Calculated properties

Compound & Symmetry & System & Functional & Remark & Result & measured \\
\hline
CoSn4 & Ccce & (010) slab, film 5.7 angstroms in thickness & LDA & doubtful & density of electronic states g(E) within roughly 0.2 eV on either side of the Fermi level 0.669 states/eV per atom & - \\
InGa5TeSe5 & Cm & nanosheet, thickness 1 layer & PET-OMat-S+D3(BJ) (machine-learned potential) & - & formation energy from the elements -0.43 eV/atom & - \\
CsTe4 & P21/c & neutral Te vacancy (VTe) (site 2 of 4), supercell of 40 atoms, under cesium-rich conditions & rev-vdW-DF2 & doubtful: it includes the strain energy of another functional's geometry & formation enthalpy 0.18 eV & - \\
In3SeF7 & P3m1 & nanosheet, thickness 1 layer & r2SCAN+D3(BJ) & - & formation energy from the elements -2.34 eV/atom & - \\
Sc4Rh8TlInAl2 & I4/mmm & - & HISS & - & density of electronic states g(E) within roughly 0.4 eV on either side of the Fermi level 0.158 states/eV per atom & - \\
Cd4Zn2S5Te & Cm & neutral Te-on-Cd antisite (TeCd) (site 3 of 4), 24-site supercell & HSE06 & - & calculated max. energy gap near E_F 1.174 eV; calculated occupied-unoccupied gap 1.174 eV & - \\
Ag6InSb & P4/mmm & neutral native In interstitial (In_i), 32-site supercell & r2SCAN+rVV10 & - & density of electronic states g(E) within roughly 0.4 eV on either side of the Fermi level 0.266 states/eV per atom & - \\
Pb3SSeTe & C2/m & (100) slab, film 13.0 angstroms in thickness & HISS & - & calculated smallest valence-to-conduction band gap at the same k-point 1.349 eV & - \\
Zn2In3 & P63/mmc & Cd-on-In substitution (CdIn) (10-fold site), 1/18 substitution & r²SCAN & - & density of electronic states g(E) within roughly 0.4 eV on either side of the Fermi level 0.349 states/eV per atom & - \\
ordered Ta0.5Nb1.5CN & P-6m2 & neutral Nb vacancy (VNb) (next to 6 N), 32-site supercell & rev-vdW-DF2 & - & density of electronic states g(E) within roughly 0.4 eV on either side of the Fermi level 0.390 states/eV per atom & - \\
V3PtN & C2/m & (100) slab, film 13.2 angstroms in thickness & HSE06 & - & density of electronic states g(E) within roughly 0.2 eV on either side of the Fermi level 0.540 states/eV per atom & - \\
alpha-PbO2-type germanium(IV) oxide & Pbcn & vanadium-on-Ge substitution, 1/8 substitution & evGW0@r2SCAN & doubtful & calculated max. energy gap near E_F 2.412 eV & undoped GeO2 (rutile, P42/mnm): optical gap 5.35 eV (direct-allowed transition) \\
In2F3 & C2/m & - & PET-MAD-S 1.6 (machine-learned potential) & - & lowest zone-centre optic mode frequency (negative when imaginary) 42.99 cm-1 & - \\
Mg2Au3Cu & Cmmm & - & PET-MAD-S 1.6 (machine-learned potential) & - & lowest zone-centre optic mode frequency (negative when imaginary) 11.78 cm-1 & - \\
La3MoO6 & R-3 & neutral H interstitial, 40-atom cell & r²SCAN & not the ground state & largest on-site spin moment 2.024 Bohr magnetons & - \\
Co2Ag2Cu3 & Cm & Au-on-Ag substitution (AuAg) (next to 4 Ag, 5 Co and 3 Cu), 1/10 substitution & HSE06 & doubtful: the cells may be in different spin or electronic states, so their differences needn't come from the stated change & spin polarisation near the Fermi level -21.16 %; total magnetic moment per cell 19.61 Bohr magnetons; largest on-site spin moment 2.243 Bohr magnetons & - \\
SrPbZn2O2S2 & P3m1 & nanosheet, thickness 1 layer & HSE06 & doubtful & E_vac − E_CBM 6.00 eV & - \\
Pb2CdS3 & Immm & - & HSE06@PBE & - & calculated VBM–CBM gap 1.09 eV & - \\
YSc2Ir3 & P4/mmm & - & r²SCAN & - & lattice parameter a 3.262 Å; c-axis length 10.00 Å; ρ 11.79 g/cm^3; average nearest-neighbor distance ⟨d_NN⟩ 2.814 Å; smallest interatomic separation 2.779 Å & - \\
NiSn & P6/mmm & (10-11) surface, 11.4 Å film & SG4 & - & workfunction 4.42 eV & - \\
Ag2GeS3 & Imm2 & (100) surface, 7.6 Å film & PBEsol & - & E_vac − E_CBM 4.87 eV & - \\
K3V5O14 & P31m & Ta substituting for V (4-fold site), 1 in 10 & HSE06 & - & calculated max. energy gap near E_F 3.449 eV; calculated occupied-unoccupied gap 3.449 eV & - \\
Ba4InO & I41/a & - & PBEsol & - & formation energy from the elements -0.97 eV/atom & - \\
TaNbSi3C5 & P3m1 & Hf-on-Ta substitution (HfTa), 1/4 substitution & LDA & - & density of electronic states g(E) within roughly 0.4 eV on either side of the Fermi level 0.322 states/eV per atom & - \\
FrZnI3 & Cmc21 & (010) slab, film 14.7 angstroms in thickness & r²SCAN & - & average nearest-neighbor distance ⟨d_NN⟩ 2.891 Å; film thickness (nucleus to nucleus) 11.67 Å; smallest interatomic separation 2.569 Å & - \\
HfSnS4 & P21/m & nanosheet, 2 ML & TASK & - & VBM depth below vacuum 7.08 eV & - \\
ZrMn6Ge6 & P6/mmm & - & HSE06 & doubtful: the cell isn't fully relaxed & density of electronic states g(E) within roughly 0.4 eV on either side of the Fermi level 0.415 states/eV per atom; spin polarisation near the Fermi level -36.02 %; largest on-site spin moment 3.761 Bohr magnetons & ordered moment 2.15 μB (for Mn, 2 K, neutron powder diffraction) \\
NbVSb4 & Cm & - & r²SCAN & - & lattice parameter a 10.16 Å; lattice constant b 3.645 Å; c-axis length 8.240 Å & - \\
TaNb4Ge3 & I4/mcm & (101) slab, film 9.1 angstroms in thickness & r2SCAN+D3(BJ) & - & workfunction 4.11 eV & - \\
TaAg3Pt5 & Imm2 & - & PBEsol & - & density of electronic states g(E) within roughly 0.4 eV on either side of the Fermi level 0.344 states/eV per atom & - \\
calcium zirconium trioxide & Cmcm & (010) slab, film 20.7 angstroms in thickness & PBEsol & - & surface energy 1.58 J m⁻² & - \\
zinc telluride & P6422 & Pt-on-Zn substitution (PtZn), 1/12 substitution & r2SCAN+rVV10 & doubtful & substitution energy 1.32 eV & - \\